Computed values

Compound & Symmetry & System & observed & Theory & Remark & Computed band gap [eV] \\
\hline
BaZnF4 & Cmc21 & (010) surface, 14.6 Å film & - & r²SCAN & - & 5.41 \\
CePtSi$_{2}$ (001) & #63 & 4.2 Å film & bulk CePtSi2 (Cmcm): band gap = 0 eV (a metal, no gap) & GGA-PBE & - & 0.00 \\
L12 Fe$_{3}$Ni & - & - & - & GGA-PBEsol & - & 0.00 \\
TiSnSe$_{4}$ & #10 & two-dimensional crystal, 2 layers & - & LDA (VWN) & - & 0.00 \\
SnSi4GeC6 & Cm & - & - & r²SCAN & - & 1.28 \\
δ-Pd2Al3 & P-3m1 & - & - & GGA-PBE & - & 0.00 \\
LiInSe$_{2}$ (010) & #33 & 17.1 Å film & bulk LiInSe2 (orthorhombic, Pna21): band gap = 2.86 eV (direct) & GGA-PBE & - & 1.73 \\
Cs$_{2}$GeCl$_{6}$ (111) & #225 & 11.8 Å film & - & GGA-PBEsol & - & 2.29 \\
ZrSnS$_{4}$ & #10 & two-dimensional crystal, 1 layer & - & DFT-LDA & doubtful: the gap is so narrow that the bands may be crossed or inverted & 0.04 \\
AlHfZrNbO$_{8}$ & #82 & - & - & r²SCAN & - & 3.38 \\
w-BN (11$\bar{2}$0) & - & 7.6 Å film & bulk BN (phase not stated): band gap = 5.9 eV (298 K) & HSE & - & 5.43 \\
In2PBi & R3m & - & - & GGA-PBEsol & - & 0.00 \\
Sn2GePb & P3m1 & (11-20) surface, 6.7 Å film & - & DFT-LDA & - & 0.00 \\
SnGeSi$_{4}$O$_{12}$ & #5 & - & - & r²SCAN & - & 4.36 \\
Ga$_{2}$AlAs$_{2}$Sb (11$\bar{2}$0) & #156 & 10.3 Å film & - & HSE & - & 1.24 \\
IrPt & - & thin (010)-oriented layer, about 8 Å thick & - & LDA (VWN) & - & 0.00 \\
HgTe & F-43m & (110) surface, 11.5 Å film & bulk HgTe (zincblende, F-43m): band gap = 0.0 eV (298 K, zero-gap, direct) & GGA-PBEsol & - & 0.37 \\
CaGe$_{2}$ & #164 & - & - & HSE03 & - & 0.00 \\
AlTaO$_{4}$ & #65 & - & - & r²SCAN & - & 2.33 \\
CoNiAl2 & Pmma & (100) surface, 8.1 Å film & - & GGA-PBE & - & 0.00 \\
Ta2MoReS8 & Cm & sheet, 2 layers & - & vdW-DF & - & 0.00 \\
monoclinic InSe & C2/m & sheet, 1 layer & InSe (gamma, layered, R3m): optical gap = 1.9 eV (few layers, 2 layers, photoluminescence) & HSE06@PBE & - & 2.34 \\
D019 Ti$_{3}$Ga (0001) & #194 & 20.7 Å film & - & GGA-PBEsol & - & 0.00 \\
YSc$_{3}$InN$_{5}$ & #107 & - & - & GGA-PBE & doubtful: the gap is so narrow that the bands may be crossed or inverted & 0.14 \\